{"compound": "tetragonal MgYScNi₂", "space_group": "I4̄m2", "method": "r2SCAN", "atomic volume [Å³/atom]": 18.9}
{"compound": "rock salt GaN", "space_group": "Fm3̄m", "method": "r²SCAN+D3(BJ)", "atomic volume [Å³/atom]": 9.3, "lab value": "GaN (P63mc): volume 11.52 Å³/atom (diffraction)"}
{"compound": "trigonal Ge₄S₂Se₅Te", "space_group": "P3m1", "method": "r²SCAN+rVV10", "atomic volume [Å³/atom]": 22.7}
{"compound": "tetragonal CoRh₃Si₈", "space_group": "P422", "method": "r2SCAN", "atomic volume [Å³/atom]": 13.5}
{"compound": "cubic Li₂TiF₆", "space_group": "Fm3̄m", "method": "LDA", "atomic volume [Å³/atom]": 11.3, "lab value": "Li2TiF6 (P42/mnm): volume 10.64 Å³/atom (diffraction)"}
{"compound": "SrPdSb", "space_group": "P63/mmc", "method": "r2SCAN", "atomic volume [Å³/atom]": 27.5}
{"compound": "tetragonal Ga₅P₄As", "space_group": "I4̄", "method": "GFN1-xTB (tight binding)", "atomic volume [Å³/atom]": 22.8}
{"compound": "rhombohedral SnAs₂S₂Te₂", "space_group": "R3m", "method": "r²SCAN+rVV10", "atomic volume [Å³/atom]": 25.0}
{"compound": "rhombohedral BaBiO3", "space_group": "R-3", "system": "+0.8% uniaxial strain along [0001]", "method": "PBEsol", "atomic volume [Å³/atom]": 16.4, "lab value": "unstrained BaBiO3 (R-3): volume 16.58 Å³/atom (diffraction)"}
{"compound": "orthorhombic Ti₄N₃", "space_group": "Cmmm", "system": "-1.5% uniaxial strain along [010]", "method": "PBEsol", "atomic volume [Å³/atom]": 10.5}
{"compound": "rhombohedral SbGaN₂", "space_group": "R3m", "method": "r2SCAN", "remark": "doubtful: it relaxed to a cell whose proportions differ from the given one's by over 8%", "atomic volume [Å³/atom]": 15.8}
{"compound": "hexagonal Re₃N", "space_group": "P6̄m2", "method": "HSE06", "atomic volume [Å³/atom]": 12.0}
{"compound": "triclinic MgBi₄O₈", "space_group": "P1̄", "method": "r2SCAN", "atomic volume [Å³/atom]": 15.2}
{"compound": "hexagonal Pt₂Zn₄AlSi", "space_group": "P6̄m2", "method": "PBEsol", "atomic volume [Å³/atom]": 15.1}
{"compound": "rhombohedral Si₂GeSn", "space_group": "R3m", "system": "at 8 GPa", "method": "PBEsol", "atomic volume [Å³/atom]": 21.8}
{"compound": "orthorhombic Cu₃AsS₄", "space_group": "Pmn2₁", "system": "-0.5% biaxial strain in the (100) plane", "method": "MACE-MPA-0 (machine-learned potential)", "atomic volume [Å³/atom]": 18.5, "lab value": "unstrained Cu3AsS4 (Pmn21): volume 18.37 Å³/atom (diffraction)"}
{"compound": "D022 TiAl₃", "method": "revTPSS", "atomic volume [Å³/atom]": 15.6}
{"compound": "Ti3MoGe2", "space_group": "P2/m", "method": "N12", "atomic volume [Å³/atom]": 15.0}
{"compound": "trigonal Pd₂Cd₃", "space_group": "P3̄m1", "method": "optB88-vdW", "atomic volume [Å³/atom]": 20.2}
{"compound": "rhombohedral KNa₂Cu₃P₂", "space_group": "R3̄m", "method": "HSE06", "atomic volume [Å³/atom]": 20.1}
{"compound": "trigonal BaV₂PdO₈", "space_group": "P3̄", "method": "SevenNet-l3i5 (machine-learned potential)", "atomic volume [Å³/atom]": 15.4}
{"compound": "cotunnite (PbCl₂)", "space_group": "Pnma", "method": "LDA", "atomic volume [Å³/atom]": 24.2, "lab value": "volume 25.91 Å³/atom (diffraction)"}
{"compound": "MoNi5", "space_group": "P-1", "method": "r2SCAN", "atomic volume [Å³/atom]": 11.2}
{"compound": "WPt5", "space_group": "P-62m", "method": "r2SCAN", "atomic volume [Å³/atom]": 15.3}